Calculated properties

EuMoCoP₂ [I4̄m2] was studied in MACE-MPA-0 (machine-learned potential), where its V/N equals 16.4 Å³/atom.

Within MS0, B2 VRu is found to have a V/N of 13.3 Å³/atom. In the lab, it shows a volume of 13.37 Å³/atom (diffraction).

PbHfO3 [R3c] was studied in r²SCAN+rVV10, where its V/N equals 14.0 Å³/atom. In experiments on PbHfO3 (Pbam), the volume is 13.97 Å³/atom (diffraction).

Within HISS, InTeS [Cmcm] (at p = 3 GPa) is found to have a V/N of 24.7 Å³/atom.

Within PBEsol, Y₂HfP₃ [P3̄m1] is found to have a V/N of 20.2 Å³/atom.

silver gallium selenide (AgGaSe₂) [R3̄m] was studied in LDA, where its V/N equals 23.2 Å³/atom. As measured, AgGaSe2 (I-42d) has a volume of 24.42 Å³/atom (diffraction).

Hg₃Zn₅S₅Se₃ [P3m1] (-2.4% biaxial strain parallel to (0001)) was studied in Stillinger-Weber (force field), where its V/N equals 22.1 Å³/atom.

B2 MnPd [Pm3̄m] (+1% biaxial strain parallel to (110)) was studied in PET-OMat-S (machine-learned potential) (remark: not the ground state), where its V/N equals 15.4 Å³/atom. Experiment gives unstrained MnPd (Pm-3m) a volume of 15.63 Å³/atom (diffraction).

Within SevenNet-l3i5 (machine-learned potential), Y2Sc4In2PN [I4/mmm] is found to have a V/N of 22.0 Å³/atom.

SrMg₂PtSn [Fmm2] was studied in PET-MAD-S 1.6 (machine-learned potential), where its V/N equals 24.7 Å³/atom.

Ga₃AlAs₂Sb₂ [R3m] was studied in SevenNet-0 (machine-learned potential), where its V/N equals 26.9 Å³/atom.

Within PBEsol, MgZn4SeTe4 [R3m] (at 2 GPa) is found to have a V/N of 26.7 Å³/atom.

Within HSE06, Mg₂BeO₃ [Cc] is found to have a V/N of 9.9 Å³/atom.

Within HSE06, RuAl₃ [C2/c] is found to have a V/N of 15.0 Å³/atom.

MgCd5S6 [Cm] was studied in PBEsol, where its V/N equals 24.3 Å³/atom.

Al₅P₃O₃ [Pmm2] was studied in LDA, where its V/N equals 17.5 Å³/atom.

NaAlSe2 [C2/c] (-1.6% biaxial strain in the (001) plane) was studied in HSE06, where its V/N equals 25.0 Å³/atom.

Within BEEF-vdW, Zr2PtSe3STe2 [Cm] is found to have a V/N of 27.6 Å³/atom.

Within r2SCAN, MgHg₄S₃Te₂ [R3m] is found to have a V/N of 29.3 Å³/atom.

Within PBEsol, titanium monosulfide (TiS) [P6̄m2] is found to have a V/N of 14.3 Å³/atom. In the lab, TiS (R-3m) shows a volume of 14.86 Å³/atom (diffraction).

Within PET-OMat-S (machine-learned potential), NaNdSe₂ [R3̄m] is found to have a V/N of 27.9 Å³/atom.

LaCuGa₂ [R3̄m] was studied in HSE06, where its V/N equals 21.2 Å³/atom.

ZnAl₂SnO₆ [P3̄m1] was studied in r²SCAN+D3(BJ), where its V/N equals 11.1 Å³/atom.

Within MEAM (force field), L12 VPt₃ (+1% [111] uniaxial strain) is found to have a V/N of 14.5 Å³/atom. In the lab, unstrained VPt3 (Pm-3m) shows a volume of 14.59 Å³/atom (diffraction).

Ga7NP3As3 [R3m] was studied in PET-OMat-S (machine-learned potential), where its V/N equals 20.8 Å³/atom.

brownmillerite Sr2In2O5 [Ima2] (-1.2% biaxial strain in the (100) plane) was studied in MACE-MPA-0 (machine-learned potential), where its V/N equals 16.0 Å³/atom. In experiments on unstrained Sr2In2O5 (Ima2), the volume is 15.46 Å³/atom (diffraction).

Mg₂CdSnS₄ [R3m] was studied in LDA, where its V/N equals 19.4 Å³/atom.

Ca₂SiGeO₆ [Pmc2₁] was studied in r2SCAN, where its V/N equals 12.8 Å³/atom.

Within PET-OMAD-S (machine-learned potential), BeZnS2 [Cm] is found to have a V/N of 16.5 Å³/atom.

Within SevenNet-l3i5 (machine-learned potential), Ca4SeTe3 [Cmmm] is found to have a V/N of 31.1 Å³/atom.

Within r2SCAN, CrMo2Rh6Pt3 [C2/m] is found to have a V/N of 14.3 Å³/atom.

Within WC, NaRhBr₆ [R3̄] is found to have a V/N of 26.5 Å³/atom.